First-principles data

compound	symmetry	case	theory	average volume per atom [Å³ per atom]	experimental value
CdZnSeTe	R3m	-1.2% isotropic strain within the (10-10) plane	LDA	27	-
YAlGe	I41md	-	SevenNet-l3i5 (machine-learned potential)	21	YAlGe (Cmcm): volume 20.31 Å³/atom (diffraction)
GeSi7C8	P3m1	-0.75% uniaxial strain along [0001]	PET-OMAD-S (machine-learned potential)	10	-
GeSiO4	C2221	-0.5% biaxial strain in the (010) plane	MACE-MPA-0 (machine-learned potential)	16	-